Computed values

Formula & Symmetry & Case & Functional & Remark & Result & experiment \\
\hline
Ni$_{6}$ZrSi$_{4}$ & P$\bar{6}$m2 & - & PET-OMat-S (machine-learned potential) & - & enthalpy of formation -0.67 eV per atom & - \\
Ga$_{2}$ScLa & Fm$\bar{3}$m & - & HISS & - & density of states within about 0.2 eV of the Fermi energy 0.359 states/eV per atom; avg. Fermi velocity v$_{F}$ 6.845 10⁵ m/s & - \\
CrMgP$_{2}$O$_{7}$ & C2 & $\mathrm{Va_{O}}^{0}$ (site 3 of 4), 33-atom host supercell & TASK & - & total spin magnetic moment of the cell 12 Bohr magnetons; highest spin magnetic moment among all atomic sites 3.881 Bohr magnetons & - \\
NiRh$_{2}$Cs$_{2}$S$_{4}$ & Fmmm & (1 1 0) surface plane, slab thickness = 5.1 Å & DFT-r2SCAN & doubtful & ionisation energy 3.14 eV & - \\
RhAs & Pnma & (100) surface, 8.4 Å film & WC & doubtful: it includes the strain energy of another functional's geometry & specific surface energy 1.88 J/m2 & - \\
Mg4IrRh3 & R-3m & neutral Ir vacancy, 32-atom cell & DFT-HSE06 & - & density of states within about 0.4 eV of the Fermi energy 0.406 states/eV per atom & - \\
Hf$_{2}$Se$_{3}$ & P2$_{1}$/m & $\mathrm{Se_{i}}^{0}$, 30-atom host supercell & DFT-PBEsol & doubtful: it relaxed to a cell whose proportions differ from the given one's by over 8% & density of states within about 0.4 eV of the Fermi energy 0.412 states/eV per atom & - \\
Hg$_{2}$CdS$_{3}$ & Cmc2$_{1}$ & (1 0 0) surface plane, slab thickness = 12.4 Å & DFT-HSE06 & - & specific surface energy 0.18 J/m2 & - \\
TiNb8 & I4/mmm & Ta substituting for Nb (next to 6 Nb and 2 Ti), 1 in 24 & DFT-r2SCAN & - & lattice constant a 9.889 Å; unit cell dimension c 3.297 Å; doped-site bond distance d$_{avg}$, averaged over the 8 nearest neighbours 2.857 Å; volume change per atom 0.003 % & - \\
Hf$_{3}$SiO$_{8}$ & P$\bar{4}$3m & $\mathrm{Sb_{Si}}$, 1 out of 4 & DFT-r2SCAN & - & calculated largest spacing between adjacent energy levels near the Fermi level 2.961 eV; calculated HOMO-LUMO gap 0.553 eV & - \\
Al$_{2}$Cu$_{4}$Sr$_{3}$ & C2/m & - & DFT-r2SCAN & - & density of states within about 0.4 eV of the Fermi energy 0.473 states/eV per atom & - \\
PtSeTe & P3m1 & $\mathrm{Va_{Te}}^{0}$ (site 1 of 5), 45-atom host supercell & r2SCAN+D3(BJ) & - & average outward breathing displacement of the defect's nearest neighbours -0.016 Å; largest atomic shift in the host crystal 0.186 Å & - \\
InZnRbAs$_{2}$ & C2/m & (1 0 0) surface plane, slab thickness = 20.2 Å & DFT-HSE06 & - & electron affinity (EA) 3.09 eV & - \\
SrPdBi2O6 & R3 & Si substituting for Bi (site 2 of 2), 1 in 8 & DFT-r2SCAN & - & doped-site bond distance d$_{avg}$, averaged over the 6 nearest neighbours 1.853 Å; volume change per atom -6.073 % & - \\
UMgBa$_{2}$O$_{6}$ & Fm$\bar{3}$m & - & DFT-PBEsol & - & lattice constant a 8.344 Å & a = 8.381 Å (experimental value quoted from Galasso) \\
Al$_{3}$Ni$_{3}$PtCo & Pm & - & OFR2 & - & density of states within about 0.4 eV of the Fermi energy 0.618 states/eV per atom & - \\
Y2Ir3Ga & P63/mmc & Zn substituting for Ga, 1 in 6 & DFT-r2SCAN & - & lattice constant a 5.525 Å; unit cell dimension c 8.086 Å; doped-site bond distance d$_{avg}$, averaged over the 6 nearest neighbours 2.611 Å; volume change per atom -0.048 % & - \\
PuBr3 & Cmcm & - & optPBE-vdW & doubtful & density of states within about 0.2 eV of the Fermi energy 1.708 states/eV per atom; DOS spin polarization near E$_{F}$ 100 % & - \\
TiAu3Zn2 & P4/mmm & - & r2SCAN+D3(BJ)-ATM & - & enthalpy of formation -0.32 eV per atom & - \\
SnCuY$_{3}$SeS$_{6}$ & P6$_{3}$ & long dopant–dopant distance & DFT-PBEsol & - & pair interaction energy E$_{int}$ (negative values indicate attraction) -0.049 eV & - \\
NiPd2Sn4 & P1 & - & DFT-HSE06 & - & density of states within about 0.4 eV of the Fermi energy 0.325 states/eV per atom & - \\
PuCl$_{3}$ & P6$_{3}$/m & $\mathrm{Ti_{Pu}}$, 1 out of 6 & N12 & doubtful & density of states within about 0.4 eV of the Fermi energy 1.206 states/eV per atom; DOS spin polarization near E$_{F}$ 98.33 % & - \\
ZnMgLi$_{2}$N$_{2}$ & R3m & $\mathrm{Zn_{N}}^{0}$ (next to 4 Li, 3 Mg and 1 Zn), relative to the pure elements, supercell of 24 atoms & DFT-PBEsol & doubtful & defect formation enthalpy ΔH$_{f}$ 6.69 eV & - \\
In$_{3}$RhScMg & Pmma & $\mathrm{Ta_{Sc}}$, 1 out of 4 & HISS & - & density of states within about 0.4 eV of the Fermi energy 0.245 states/eV per atom & - \\